First-principles data

Calculations on HfTi4N5 [Immm] with r2SCAN meta-GGA yield a cell volume per atom of 10.0 Å3/atom.

Calculations on C₆H₁₄N₄O₆ [P2₁/c, monoclinic] (+3% biaxial strain in the (100) plane) with HSE06+D3 yield an a-axis lattice constant of 4.833 angstrom, a b of 10.71 angstrom, a unit-cell parameter c of 10.47 angstrom, a density of 1.501 g/cm3, an average nearest-neighbor distance of 1.101 angstrom and a minimum first-shell distance around C of 1.086 angstrom. Experiment gives C6H14N4O6 (P21/c) a = 5.143, b = 10.55, c = 10.31 Å (single crystal, 295 K, single-crystal X-ray diffraction, on the paper's own axes).

Calculations on GeInTi₂ [P4/mmm, tetragonal] with HSE06 hybrid DFT (remark: doubtful: it includes the strain energy of another functional's geometry) yield a ΔH_f of -0.36 eV/atom.

Calculations on CrRbSe₂ [R3̄m, rhombohedral] (spins up-down-up-down) with r2SCAN meta-GGA yield a maximum site-projected spin moment of 2.879 μB and a magnetic energy difference ΔE vs. the FM-start calculation of 59.77 meV per Cr atom.

Calculations on ordered Al₀.₅In₀.₅ [Pmma, orthorhombic] with GAM yield a cell volume per atom of 20.4 Å3/atom.

Calculations on Mo2Si [P-31m] (+1.5% biaxial strain in the (0001) plane) with DFT-LDA yield a calculated VBM–CBM gap of 0.00 eV.

With DFT (PBEsol), we obtain for MgO₈P₂Sn [C2/m, monoclinic] (+1% biaxial strain in the (010) plane, other dimensions held) a calculated minimum vertical band gap of 2.931 eV.

Calculations on double perovskite strontium aluminum niobate (+0.75% biaxial strain in the (111) plane) with DFT (PBEsol) (remark: doubtful: the result may have an error that comes from the set-up or the analysis) yield a conduction-band effective mass of 0.88 m0.

Calculations on IrSn [Pm-3m] with OFR2 yield a cell volume per atom of 17.2 Å3/atom. Experimentally, IrSn (P63/mmc) has a volume of 19.05 Å³/atom (diffraction).

With vdW-DF-C09, we obtain for Mg2PbZn2Te5 [R3m] a conduction-band effective mass of 0.84 m0.

With rev-vdW-DF2, we obtain for Al₃PS₂Se [Cm, monoclinic] a ΔH_f of -0.67 eV/atom.

Calculations on BBe₂HO₃ [R3̄c, rhombohedral] with r2SCAN meta-GGA yield a conduction-band effective mass of 1.29 m0.